Calculated properties

Within DFT (PBEsol), a neutral Mg interstitial in MgCoO2 in Pc (32-atom cell) is found to have a maximum atomic displacement in the host lattice of 2.861 Å. Within DFT (PBE), the (11-20) surface of GaAlNP in P3m1 (7.0 Å film) is found to have an ionization energy of 5.34 eV. the (010) Sc3AlN4 surface in P2_1/m (d_slab = 6.2 Å) was studied in PET-MAD-S 1.6 (machine-learned potential), where its γ_surf equals 2.68 J/m2. The (11-20) surface of GaAlP2 in R3m (5.8 Å film) was studied in DFT (PBEsol), where its ionization energy equals 5.60 eV. the (001) GeSiN2O surface in P2_1 (d_slab = 14.4 Å) was studied in MACE-MPA-0+D3(BJ) (machine-learned potential), where its γ_surf equals 1.64 J/m2. Sn2S3Se in Cm was studied in GLLB-SC, where its computed direct band gap equals 1.675 eV. Within PBE+D3(BJ), Sn3S5Se in P3m1 is found to have a ΔHf of -0.50 eV/atom. rock salt NaF in Fm-3m was studied in PW91, where its longitudinal sound velocity vl (polycrystalline) equals 5.720 km s⁻¹, its shear sound speed (polycrystalline) equals 3.369 km s⁻¹ and its Debye temperature derived from elastic moduli equals 475.5 K. When it is measured, the longitudinal speed of sound is 5.666 km/s (isotropic speed), the transverse speed of sound is 3.323 km/s (NaCl structure, polycrystal, derived from elastic constants and density, VRH average) and the Debye temperature is 492 K (NaCl structure, 298 K, from elastic constants). Pt2InAs in Pmn2_1 was studied in DFT (PBEsol), where its computed electronic band gap equals 0.00 eV. Within DFT (PBEsol), SiC3 in P-4m2 is found to have a density of 3.361 g/cm³, a nearest-neighbor distance averaged over all atoms of 1.684 Å, an average distance between C and its 4 nearest neighbours of 1.700 Å and an average distance between Si and its 4 nearest neighbours of 1.827 Å. the (100) LuTiO3Cl surface in C2/m (d_slab = 9.5 Å) was studied in DFT (PBE), where its ionization energy equals 6.16 eV. The (100) surface of InGa4As5 in I-4 (9.1 Å film) was studied in DFT (PBEsol), where its nearest-neighbor distance averaged over all atoms equals 2.518 Å, its slab thickness between the outermost nuclei equals 8.081 Å and its minimum distance between any two atoms equals 2.441 Å. Within DFT (PBEsol), FePI in Pmn2_1 is found to have an a-axis length of 3.543 Å, a unit-cell parameter b of 5.105 Å and a c of 5.860 Å. the (11-20) GeSi3C3Sn surface in R3m (d_slab = 8.4 Å) was studied in DFT (PBEsol), where its nearest-neighbor distance averaged over all atoms equals 1.952 Å, its slab thickness between the outermost nuclei equals 8.673 Å and its minimum distance between any two atoms equals 1.767 Å. Within AM05, Co substituting for Ag in AgCrSe2 in R3m (under +1% of biaxial strain in the (0001) plane, 1 in 7) is found to have a net spin magnetisation per cell of 23 μ_B and a largest atomic spin magnetic moment of 3.272 μ_B. A Sn-for-Pb substitution (SnPb) in Li2PbGeSe4 in I-4 (sublattice concentration 1/4) was studied in DFT (PBEsol), where its substitution energy E_sub equals 0.35 eV. Within DFT (PBEsol), Al2CS in R3m is found to have a Debye temperature derived from elastic moduli of 629.5 K. Within r2SCAN meta-GGA, LaY2AlO6 in Cmc2_1 is found to have a density of 5.280 g/cm³, a nearest-neighbor distance averaged over all atoms of 2.001 Å, an a-axis length of 8.866 Å, a unit-cell parameter b of 11.45 Å, a c of 5.452 Å and an average distance between La and its 7 nearest neighbours of 2.470 Å. Sr4Se3S in Pm-3m was studied in PET-OMat-S+D3(BJ) (machine-learned potential), where its bulk elastic modulus equals 46 GPa. Within PBE+D3(BJ), a 2D sheet of YCBr in C2/m (1-layer-thick film) is found to have a work function of 4.54 eV. Within DFT (PBE), the (110) surface of NiCu in Pm-3m (6.0 Å film) is found to have a work function of 4.96 eV. The neutral Mg self-interstitial (Mg(i)) in MgGaAlSe4 in I-4 (35 atoms per supercell) was studied in DFT (PBEsol), where its computed maximum bandgap in the neighbourhood of the Fermi energy equals 1.834 eV and its computed occupied-unoccupied gap equals 0.000 eV. TiHfO4 in Pmn2_1 was studied in DFT (PBE), where its density equals 4.230 g/cm³, its nearest-neighbor distance averaged over all atoms equals 1.898 Å, its a-axis length equals 3.919 Å, its unit-cell parameter b equals 6.249 Å, its c equals 9.309 Å and its average distance between Hf and its 5 nearest neighbours equals 2.017 Å. In experiments on TiHfO4 (Pbcn), the density is 7.21 g/cm³. Within DFT (PBE), a neutral Si vacancy (VSi) in SiO2 in P6_322 (36 atoms per supercell) is found to have a net spin magnetisation per cell of 4 μ_B and a largest atomic spin magnetic moment of 0.719 μ_B. Within r2SCAN meta-GGA, a neutral Li-on-Sc antisite defect (LiSc) in LiCoSc2 in Fm-3m (32 atoms per supercell) is found to have a mean outward relaxation of the nearest neighbours around the defect of -0.017 Å and a maximum atomic displacement in the host lattice of 0.113 Å. Within DFT (PBE), a neutral Sb vacancy (VSb) in Al2SbAs in P-4m2 (32 atoms per supercell) is found to have a mean outward relaxation of the nearest neighbours around the defect of -0.452 Å and a maximum atomic displacement in the host lattice of 0.649 Å. A 2D sheet of SnPtTeSSe2 was studied in DFT (PBEsol), where its a-axis length equals 3.783 Å, its unit-cell parameter b equals 6.544 Å, its nearest-neighbor distance averaged over all atoms equals 2.510 Å, its vertical distance between the top and bottom atoms equals 3.022 Å and its average distance between Pt and its 6 nearest neighbours equals 2.540 Å. Within HSE06@PBE, the (11-20) YAlO3 surface in R-3c (d_slab = 10.6 Å) is found to have a computed electronic band gap of 5.64 eV. Within DFT (PBE), a Cd-for-In substitution (CdIn) (next to 1 As and 3 P) in In3Al2P2As3 in Cm (sublattice concentration 1/9) is found to have a substitution energy E_sub of 0.72 eV. A neutral Pb-on-Pd antisite defect (PbPd) in Pb2Pd3As in R-3m (24 atoms per supercell) was studied in AM05, where its density of states within about 0.4 eV of the Fermi energy equals 0.412 states/eV per atom. The neutral Be self-interstitial (Be(i)) in LiBeP in P4/nmm (48-atom host supercell, chemical potentials taken from the elemental phases) was studied in DFT (PBEsol) (remark: doubtful: it includes the strain energy of another functional's geometry), where its defect formation energy equals 3.56 eV. the (110) zinc blende SiGe surface (9.8 Å thick hydrogen-passivated film) was studied in DFT (PBEsol), where its computed direct band gap equals 0.980 eV.